[EAM (force field)] Al3CuNiPt3 (space group I4mm), -2% biaxial strain in the (100) plane: volume = 14.0 Å³/atom
[PET-OMAD-S (machine-learned potential)] CN2V3W (space group Imm2), +1.2% biaxial strain in the (010) plane: volume = 10.0 Å³/atom
[MS1] InSbSTe2 (space group Cm) (remark: doubtful: it relaxed to a cell whose proportions differ from the given one's by over 8%): volume = 30.2 Å³/atom
[PET-OMat-S (machine-learned potential)] Co4CuV5 (space group P4/mmm): volume = 11.9 Å³/atom
[r²SCAN+D3(BJ)] C6H10Cl4N4Sn (space group P-1), at 1 GPa: volume = 12.5 Å³/atom
[WC] KOTl (space group C2/m), -2.4% uniaxial strain along [010]: volume = 23.0 Å³/atom; vs experimental value: unstrained KOTl (C2/m): volume 23.41 Å³/atom (diffraction)
[r2SCAN meta-GGA] TiCo2 (space group I41/amd) (remark: doubtful): volume = 12.0 Å³/atom; vs experimental value: TiCo2 (Fd-3m): volume 12.55 Å³/atom (diffraction)
[PET-OMat-S (machine-learned potential)] HfMn2Ta (space group I4_1/amd): volume = 15.0 Å³/atom